Simulation summary

PbHf₂Si₃N₈ (space group C2, monoclinic) | PET-MAD-S 1.6 (machine-learned potential) | volume 12.0 Å³/atom
MgZn2Te3 (space group Imm2) | r2SCAN | volume 30.3 Å³/atom
ferroelectric orthorhombic HfO₂ | SevenNet-l3i5 (machine-learned potential) | volume 11.3 Å³/atom; vs experiment: HfO2 (P21/c): volume 11.53 Å³/atom (diffraction)
2H-WTe2 (space group P63/mmc) | rev-vdW-DF2 | volume 25.7 Å³/atom